Computed values

At the PET-OMat-S (machine-learned potential) level, Nb<sub>3</sub>GeN (space group #63) shows a volume of 14.8 Å³/atom.
At the PBEsol level, Be3HgZn3Se7 (space group R3m) shows a volume of 20.8 Å³/atom.
According to SOGGA, Ca<sub>2</sub>Rh<sub>3</sub>Zn (space group #166) ([0001] axis strained uniaxially by -1%) has a volume of 17.1 Å³/atom.
At the r2SCAN level, In<sub>4</sub>Al<sub>2</sub>NSb<sub>5</sub> (space group #6) shows a volume of 29.3 Å³/atom.
According to LDA, carbon diselenide (space group #64) (at 4 GPa) has a volume of 20.0 Å³/atom.
In experiments on Ag3PO4 (P-43n), the volume is 13.68 Å³/atom (diffraction). At the PBEsol level, body-centered cubic silver phosphate shows a volume of 13.3 Å³/atom.
According to MACE-MPA-0 (machine-learned potential), Co<sub>2</sub>Ag<sub>3</sub>Cu<sub>3</sub> (space group #38) has a volume of 14.1 Å³/atom.
At the r2SCAN level, Mg<sub>4</sub>RuZn<sub>3</sub> (space group #123) shows a volume of 16.7 Å³/atom.
At the MACE-MPA-0 (machine-learned potential) level, BeCu<sub>4</sub>S<sub>5</sub> (space group #160) (biaxial ε<sub>∥</sub> = +1%, (11-20) plane) shows a volume of 17.5 Å³/atom.
At the PBEsol level, MgPb<sub>3</sub>S<sub>2</sub>SeTe (space group #107) shows a volume of 27.2 Å³/atom.
At the HSE06 level, Y<sub>4</sub>GaInN<sub>6</sub> (space group #12) shows a volume of 13.4 Å³/atom.
At the r2SCAN level, W<sub>2</sub>RuCo<sub>2</sub>Si<sub>4</sub> (space group #156) shows a volume of 14.4 Å³/atom.